Task: estimate the PBEsol result for triclinic ordered BaGaAlSe₁.₅S₂.₅ in No. 1.
Answer: volume 26.1 Å³ per atom

Q: What does r²SCAN give for AgO in P42/mmc?
A: The bulk modulus is 119 GPa.

Task: estimate the r²SCAN result for triclinic Sr₂Al₂Si₂P₃N₃ in No. 1.
Answer: mean electron mass 0.48 electron masses

Task: estimate the WC result for CuAu-type CuInTe₂ (remark: doubtful: it includes the strain energy of another functional's geometry).
Answer: energy of formation -0.20 eV per atom
In the lab, CuInTe2 (I-42d) shows a formation enthalpy of -107.1 kJ/mol.

Task: estimate the SCAN result for orthorhombic ordered MgMnSn₀.₅Si₀.₂₅Ge₀.₂₅ in No. 44.
Answer: density of states within about 0.4 eV of the Fermi level 0.465 states/eV per atom, spin polarisation near the Fermi level -22.21 % and largest spin moment on one atom 3.655 μB

Q: What does r²SCAN give for RbLiZnS2 in C2/c?
A: The mean distance from Rb to its 24 nearest neighbours is 3.880 Å.

Q: What does AK13 give for tetragonal SrAgSCl in No. 129 (uniaxially strained by +1.2% along [001])?
A: The computed smallest direct gap is 2.482 eV.

Q: What does r²SCAN give for tetragonal Li₂GeMoN₄ in No. 82 ((001)-plane biaxial strain: +2%)?
A: The volume is 12.1 Å³ per atom.

Q: What does vdW-DF2 give for orthorhombic CdTiO₃ (cadmium titanium oxide) in No. 36?
A: The computed smallest direct gap is 1.911 eV.
Experiment gives CdTiO3 (Pnma) a band gap of 2.8 eV (powder, diffuse reflectance).

Task: estimate the PET-OMAD-S (machine-learned potential) result for fluorite-type AuIn₂ (remark: without LO-TO splitting).
Answer: top optical phonon 116 cm⁻¹

Q: What does HSE06 give for rhombohedral intermetallic BaAu₂Ga in No. 166 (remark: without LO-TO splitting)?
A: The top optical phonon is 153 cm⁻¹.

Task: estimate the PBEsol result for BaMgSF2 in P4mm.
Answer: elastic constant C33 58.62 GPa, elastic constant C44 23.00 GPa, Poisson's ratio (Hill average) 0.292, longitudinal speed of sound in a polycrystal 4.798 km/s, transverse speed of sound in a polycrystal 2.600 km/s and elastic Debye temperature 327.4 K

Task: estimate the r²SCAN result for rhombohedral ordered Sc₀.₆In₀.₂Ga₀.₂N in No. 160.
Answer: mean electron mass 0.56 electron masses

Q: What does PBEsol give for rhombohedral ordered In₀.₅Al₀.₅Y₂Zn in No. 166?
A: The volume is 23.1 Å³ per atom.

Task: estimate the PBEsol result for NaBiSn2O6 in Imm2.
Answer: lowest optical phonon at the zone centre (negative if imaginary) -50.24 cm⁻¹, mean electronic relative permittivity 5.305 and long-wavelength refractive index (mean over directions) 2.303

Q: What does r²SCAN give for orthorhombic intermetallic Pd₉Al₂In in No. 71?
A: The density of states within about 0.4 eV of the Fermi level is 0.480 states/eV per atom and the highest zone-centre vibration of the computed cell is 230.7 cm⁻¹.

Q: What does PBEsol give for orthorhombic CdScInO₄ (cadmium scandium indium oxide) in No. 74?
A: The shear modulus (Hill average) is 48.07 GPa, the Young's modulus (Hill average) is 129.9 GPa, the highest zone-centre vibration of the computed cell is 600.5 cm⁻¹, the energy of mixing from CdIn2O4 and CdSc2O4 in the Fd-3m structure is 26.54 meV/atom, the Poisson's ratio (Hill average) is 0.351 and the longitudinal speed of sound in a polycrystal is 5.932 km/s.

Q: What does rigid-ion Morse (force field) give for monoclinic ZrO₂?
A: The volume is 11.8 Å³ per atom.
When it is measured, the volume is 11.74 Å³/atom (diffraction).

Task: estimate the HSE03 result for monoclinic SrH₂PbO₂Cl₂ in No. 8.
Answer: computed band gap 4.43 eV

Task: estimate the MS0 result for KRhF6 in R-3 (at 5 GPa).
Answer: net moment 0.25 μB per atom

Task: estimate the PBEsol result for In2PSb in I-42d.
Answer: volume 29.6 Å³ per atom

Task: estimate the PBEsol result for AgZnPO4 in I-4 (remark: doubtful).
Answer: hole mass (harmonic mean over directions) 1.873 m_e

Q: What does HSE06 give for orthorhombic Sr₂IrCuN₂ (strontium iridium copper nitride) in No. 47 (remark: without LO-TO splitting)?
A: The top optical phonon is 872 cm⁻¹.

Task: estimate the DD-r2SCANH result for Mg4HgS2Se3 in R3m.
Answer: computed smallest direct gap 2.318 eV